DFT results

At the EAM (force field) level, Co₂PtNi in Cmmm (remark: without LO-TO splitting) shows a highest optical phonon frequency at Γ of 285 1/cm.
At the MACE-MPA-0 (machine-learned potential) level, magnesite (magnesium carbonate) in R-3c (remark: without LO-TO splitting) shows a highest optical phonon frequency at Γ of 1400 1/cm. Experiment gives it a highest zone-centre phonon of 1446 cm⁻¹ (single crystal, Raman).
At the GFN1-xTB (tight binding) level, GeSi₅ in P3m1 (remark: without LO-TO splitting) shows a highest optical phonon frequency at Γ of 442 1/cm.
According to PBE+D3(BJ), a two-dimensional structure of CuAlI₄ (remark: without LO-TO splitting) has a highest optical phonon frequency at Γ of 302 1/cm.
According to PBEsol, spinel Y₂CdS₄ in Fd-3m (+1.5% biaxial strain in the (001) plane) (remark: without LO-TO splitting) has a highest optical phonon frequency at Γ of 326 1/cm.
At the PBEsol level, carbon in Fd-3m (+1% biaxial strain in the (001) plane) (remark: without LO-TO splitting) shows a highest optical phonon frequency at Γ of 1290 1/cm. Experimentally, unstrained C (diamond, Fd-3m) has a highest zone-centre phonon of 1331 cm⁻¹ (Raman).
According to LDA, In2AlAs2Sb in Imm2 (remark: without LO-TO splitting) has a highest optical phonon frequency at Γ of 332 1/cm.
According to PET-OMat-S (machine-learned potential), tetragonal barium titanium oxide in P4mm (remark: without LO-TO splitting) has a highest optical phonon frequency at Γ of 578 1/cm. Experiment gives it a highest zone-centre phonon of 519 cm⁻¹ (polycrystal, Raman).
At the PBEsol level, WNi in P4/mmm (remark: without LO-TO splitting) shows a highest optical phonon frequency at Γ of 226 1/cm.
According to PBEsol, ScAlN2 in R-3m (remark: without LO-TO splitting) has a highest optical phonon frequency at Γ of 680 1/cm.
According to r2SCAN, a two-dimensional structure of cupric iodide (remark: without LO-TO splitting) has a highest optical phonon frequency at Γ of 190 1/cm.
According to MACE-MPA-0 (machine-learned potential), anatase-type SnO2 in I41/amd (remark: without LO-TO splitting) has a highest optical phonon frequency at Γ of 618 1/cm. When SnO2 (rutile, P42/mnm) is measured, the highest zone-centre phonon is 782 cm⁻¹ (single crystal, B2g).
At the PET-OMAD-S (machine-learned potential) level, RuNbN2 in Pmm2 (remark: without LO-TO splitting) shows a highest optical phonon frequency at Γ of 588 1/cm.
According to LDA, In₃P₂As in P3m1 (+0.75% biaxial strain in the (0001) plane) (remark: without LO-TO splitting) has a highest optical phonon frequency at Γ of 325 1/cm.
At the MACE-MPA-0+D3(BJ) (machine-learned potential) level, SnSSe in P2/m (remark: without LO-TO splitting) shows a highest optical phonon frequency at Γ of 291 1/cm.
According to PBE, AuSbO₂ in P4mm (remark: without LO-TO splitting) has a highest optical phonon frequency at Γ of 431 1/cm.
At the PET-OMAD-S (machine-learned potential) level, CdPbTe2 in P3m1 (remark: without LO-TO splitting) shows a highest optical phonon frequency at Γ of 143 1/cm.
At the GFN1-xTB (tight binding) level, In₃PAs₂ in P3m1 (remark: without LO-TO splitting) shows a highest optical phonon frequency at Γ of 332 1/cm.
At the r2SCAN level, D022 tantalum trialuminide (remark: without LO-TO splitting) shows a highest optical phonon frequency at Γ of 369 1/cm.
At the rigid-ion Morse (force field) level, a two-dimensional structure of SnGeO₄ (-1.6% uniaxial strain along a shortest lattice vector) (remark: without LO-TO splitting) shows a highest optical phonon frequency at Γ of 800 1/cm.
At the PBE level, a two-dimensional structure of molybdenum(IV) sulfide (remark: without LO-TO splitting) shows a highest optical phonon frequency at Γ of 459 1/cm.
According to r2SCAN, a two-dimensional structure of cadmium(II) iodide (remark: without LO-TO splitting) has a highest optical phonon frequency at Γ of 146 1/cm.
At the SevenNet-l3i5 (machine-learned potential) level, chalcopyrite AIS (-1% biaxial strain in the (110) plane) (remark: without LO-TO splitting) shows a highest optical phonon frequency at Γ of 300 1/cm.
At the PET-MAD-S 1.6 (machine-learned potential) level, NbBi in I4₁md (+1.6% biaxial strain in the (001) plane, other dimensions held) (remark: without LO-TO splitting) shows a highest optical phonon frequency at Γ of 209 1/cm.
According to PBE, rock-salt aluminium nitride (-3% biaxial strain in the (110) plane) (remark: without LO-TO splitting) has a highest optical phonon frequency at Γ of 565 1/cm. In experiments on AlN (F-43m), the highest zone-centre phonon is 646 cm⁻¹ (film, infrared spectroscopic ellipsometry).
At the PBE level, ZrPtSi in Pnma (remark: without LO-TO splitting) shows a highest optical phonon frequency at Γ of 368 1/cm.
According to PET-OMat-S (machine-learned potential), GaInAsSb in Pmm2 (+2% uniaxial strain along [010]) (remark: without LO-TO splitting) has a highest optical phonon frequency at Γ of 207 1/cm.
At the MACE-MPA-0 (machine-learned potential) level, In3Pb2 in C2/m (remark: doubtful; without LO-TO splitting) shows a highest optical phonon frequency at Γ of 82 1/cm.
At the PW91 level, MnCo₂ in P-3m1 (remark: without LO-TO splitting) shows a highest optical phonon frequency at Γ of 301 1/cm.
According to Stillinger-Weber (force field), Zn₇S₄Se₃ in R3m (remark: without LO-TO splitting) has a highest optical phonon frequency at Γ of 459 1/cm.
According to rigid-ion Morse (force field), cuprite (dicopper oxide) (+1.2% biaxial strain in the (001) plane) (remark: without LO-TO splitting) has a highest optical phonon frequency at Γ of 717 1/cm. As measured, unstrained Cu2O (Pn-3m) has a highest zone-centre phonon of 79 meV (Γ4- (Γ15-) mode).
According to vdW-DF-cx, IrRh in P4/mmm (remark: without LO-TO splitting) has a highest optical phonon frequency at Γ of 221 1/cm.